Compound  Space group  System  Theory  Result  measured
TaSn2  Fddd  -  PBEsol  volume 21.8 A^3/atom  volume 22.04 Å³/atom (diffraction)
TiCoAl4  Amm2  neutral Al-on-Co antisite defect, 36-atom simulation cell  r2SCAN+rVV10  average DOS within approximately ±0.4 eV of the Fermi level 0.497 states/eV per atom  -